First-principles data

crystal; space group; case; theory; remark; calculated band gap [eV]; lab value
VMo3S8; P-6m2, No. 187; -; r2SCAN; -; 0.00; -
ordered Ba0.5Sr0.5ZrO3; Cmmm, No. 65; -; HSE06; -; 4.72; -
MgBe6C2N2; R-3m, No. 166; -; HSE06; -; 2.47; -
PtAlNbO6; P21212; -; r2SCAN; -; 0.88; -
NiTi6N7; R-3, No. 148; -; r2SCAN; -; 0.00; -
Zn6TeSe4O5(TeO3); P21, No. 4; NSP calculation; r2SCAN+rVV10; -; 1.21; -
SiCO4; I-4; -; PBE0; -; 9.93; -
alpha-LiErO2; -; -; DD-RSH-CAM; 4f levels left out; 7.62; -
LaMnF6; C2/c, No. 15; -; HSE06; -; 4.52; -
YAu3O6; Pmmn; -; r2SCAN+rVV10; -; 1.28; -
YScB2O6; P-1, No. 2; -; HSE06; -; 6.51; -
Ca2SiO4; Fd-3m; -; HSE06; -; 4.03; -
Sr2La2FeTi3SiN7; P21/m, No. 11; -; r2SCAN; -; 0.00; -
MgCoCuZn2As3; P1; -; r2SCAN+rVV10; -; 0.00; -
Ag3Mn(NO3)F6; P1, No. 1; -; HSE06; -; 3.11; -
Ba2SrFeN3; P-1; -; r2SCAN; -; 0.14; -
Au3Ru2Mo3O15; P3, No. 143; -; r2SCAN; -; 0.17; -
2H-WSeS; -; -; r2SCAN+rVV10; -; 1.06; WSeS (P3m1): optical gap 1.9 eV (film, 1 layer, 0 K, photoluminescence)
MgCdSb2; R3m; -; r2SCAN+rVV10; -; 0.00; -
Bi6IrO12; P-1, No. 2; -; HSE06; -; 1.44; -
GeSbAsSe5; C2, No. 5; -; r2SCAN+rVV10; -; 0.52; -
CuGaSe2; P-4m2; -; HSE06; -; 0.95; CuGaSe2 (chalcopyrite, I-42d): band gap 1.68 eV
Zn2WO5; Pc, No. 7; -; r2SCAN; -; 3.24; -
LaAgMgSe3; Pnma, No. 62; -; r2SCAN+rVV10; -; 1.45; -